Computed values

According to r2SCAN+rVV10, AgZnF₄ (P2₁/c) has an enthalpy of formation of -1.95 eV per atom.

According to DD-r2SCANH with spin-orbit coupling, Ba₂OTe (P4/nmm) has an Eg^dir − Eg (DD-r2SCANH) of 0.00 eV.

At the hybrid DFT (HSE06) level, silver bismuth tungstate (I4̄) shows a mean atomic volume of 13.7 Å³/atom.

At the DFT (PBE) level, Cs₆Au₃Bi (C2/m) shows an enthalpy of formation of -0.29 eV per atom.

According to DFT (PBE), Eu₄MnS₅ (I4) has a calculated density of 5.77 g/cc, an E_hull (compound itself excluded from the hull) of 67 meV per atom, a cohesive energy (E_coh) of 4.50 eV per atom and an electronic DOS g(EF) of 0.39 per eV per atom.

According to DFT (r2SCAN), Li₂SiAs₂ (Fdd2) has a mean atomic volume of 19.4 Å³/atom.

According to r2SCAN+U, MnVO₃-I has a calculated density of 4.81 g/cc and an E_hull (compound itself excluded from the hull) of 12 meV per atom.

According to r2SCAN+U, CsCoCl4 (I41/a) has a mean atomic volume of 34.2 Å³/atom.

According to r2SCAN0, lithium hexafluorohafnate (P3̄1m) has a computed minimum vertical gap between the valence and conduction bands of 11.38 eV, a calculated density of 5.29 g/cc and an E_hull (compound itself excluded from the hull) of -9 meV per atom.

As measured, KIO3 (P1) has an optical gap of 4.02 eV (single crystal, 298 K, optical absorption edge). According to hybrid DFT (HSE06), potassium iodate (R3c) has a computed Eg of 4.08 eV.

At the DFT (r2SCAN) level, LaSc₃O₆ (P6₃/m) shows a total magnetic moment per atom of 0.00 Bohr magnetons per atom.

At the DFT (r2SCAN) level, KLiBe₂H₆ (I4/mmm) shows a total magnetic moment per atom of 0.00 Bohr magnetons per atom.

At the hybrid DFT (HSE06) level, KScO₂ (R3̄m) shows a total magnetic moment per atom of 0.00 Bohr magnetons per atom.

Experiment gives Lu7Ni2Te2 (Imm2) a volume of 24.54 Å³/atom (diffraction). According to DFT (r2SCAN), Lu₇Ni₂Te₂ (Imm2) has a mean atomic volume of 24.4 Å³/atom.

At the r2SCAN+rVV10 level, As₂SO₆ (P2₁2₁2) shows a total magnetic moment per atom of 0.00 Bohr magnetons per atom.

According to PBE0, BaSiO3 (P21) has a mean atomic volume of 16.6 Å³/atom.